We ran GW (G₀W₀@r2SCAN) on a neutral I vacancy defect in Ba2 Br1 C1 I1 N2 (Cm, No. 8) (supercell size: 28 atoms) and found that its computed max. energy gap near E_F is 2.582 eV and its computed energy separation between the highest filled and lowest empty states is 1.802 eV.
In experiments on undoped Ag3AuSe2 (I4132), the band gap is 0.9 eV (powder, diffuse reflectance). When Pb substituting for Au in Ag₃AuSe₂ (silver gold selenide) (I4₁32, No. 214) (1-in-4 replacement) is calculated with HSE06, the computed max. energy gap near E_F is 0.534 eV and the computed energy separation between the highest filled and lowest empty states is 0.000 eV.
We ran r2SCAN on intermetallic CaCuBi (P6₃mc, No. 186) (remark: doubtful: it relaxed to a cell whose proportions differ from the given one's by over 8%) and found that its lowest ω_opt(Γ) (< 0 if imaginary) is 20.22 cm⁻¹.
We ran HSE06 on Si substituting for Ga (11-fold site) in intermetallic Mg₇Ga₄ (P6̄m2, No. 187) (1-in-12 replacement) and found that its energy of substitution is 0.24 eV.
We ran SevenNet-0 (machine-learned potential) on V4Cr (R-3m) and found that its elastic stiffness constant C11 is 207.0 GPa, its elastic stiffness constant C12 is 241.7 GPa, its elastic stiffness constant C13 is 185.1 GPa, its elastic stiffness constant C33 is 242.8 GPa and its elastic stiffness constant C44 is 9.87 GPa.
We ran r2SCAN on the (112̄0) surface plane of Y₂ScN₃ (yttrium scandium nitride) (P3̄m1, No. 164) (8.4 Å thick layer) and found that its ionization potential (IP) is 2.82 eV.
We ran r2SCAN on La substituting for Ba in Ba1 Ge1 O4 Sr1 (P2₁/m, No. 11) (x_La = 25%) and found that its computed energy separation between the highest filled and lowest empty states is 0.000 eV.
Experimentally, Mo1 S2 Se2 W1 (alloy, P63/mmc) has an optical gap of 1.74 eV (nanostructure, UV-Vis absorbance). When a two-dimensional structure of Mo1 S2 Se2 W1 (C2/m, No. 12) (N = 3 layers) is calculated with rVV10, the computed energy band gap is 0.78 eV.